We ran DFT-HSE06 on MgAs2O6 (space group P42/mnm, no. 136) and found that its net spin moment is 0.0 Bohr magnetons per atom.

We ran r²SCAN+rVV10 on the (100) facet of In4AsP3 (space group Amm2, no. 38) and found that its surface energy σ is 0.8 J m-2.

When ThHg2 (space group P63/mmc, no. 194) is calculated with r²SCAN with the coupling to phonons, the r2SCAN Sommerfeld coefficient is 2.97 mJ/(mol K²).

We ran DFT-HSE06 on BaY2Au2ZnSb4 (space group I-42d) and found that its theoretical band-gap energy is 0.2 eV.

When Tl3SbS3 (space group R3m, no. 160) is calculated with r²SCAN+rVV10, the ΔE_f is -0.4 eV atom⁻¹.

When Zr4N3 (space group P4/mmm, no. 123) is calculated with linear response in r²SCAN, the λ_e-ph is 1.08.

When NaAlSi7P2 (space group R3m, no. 160) is calculated with DFT-HSE06, the theoretical band-gap energy is 0.0 eV.

We ran DFT-r2SCAN on Mg2Ta2V2O9 (space group P-3c1) and found that its mean atomic volume is 11 Å3/atom.

We ran r²SCAN+rVV10 on PbGeS2 (space group P21/c, no. 14) and found that its theoretical band-gap energy is 1.6 eV.

We ran DFT-r2SCAN on MgAlSiAs3 (space group C2221) (temperature: 300) and found that its κ_L along c at 300 K (r2SCAN-BTE) is 30.53 W m-1 K-1.

When MnP-type CrP (space group Pnma, no. 62) (spin-unpolarized) is calculated with DFT-r2SCAN, the ΔE_f is -0.4 eV atom⁻¹. When CrP (Pnma) is measured, the formation enthalpy is -124.2 kJ/mol (298.15 K, chemical vapour transport equilibria).

When the (112) facet of (SF3)(BF4) (space group I222, no. 23) is calculated with r²SCAN+rVV10, the surface energy σ is 0.1 J m-2.

We ran r²SCAN+rVV10 on LiBe2GaSe4 (space group Pc) and found that its r2SCAN Boltzmann-transport lattice thermal conductivity κ_l along the best-conducting direction at 300 K is 15.51 W m-1 K-1.

We ran DFT-r2SCAN on Rb2GeCl6 (space group Fm-3m) and found that its high-frequency dielectric constant ε_∞ (r2SCAN) is 2.91.

When Al2BiSb (space group I-42d, no. 122) is calculated with r²SCAN+rVV10, the shear modulus is 29 GPa and the E is 74 GPa.

We ran DFT-r2SCAN on La2TaNbO8 (space group Cm, no. 8) and found that its crystallographic density D_x is 6.88 g cm⁻³, its decomposition energy (negative if stable) is 19 meV/atom and its cohesion energy is 7.20 eV atom⁻¹.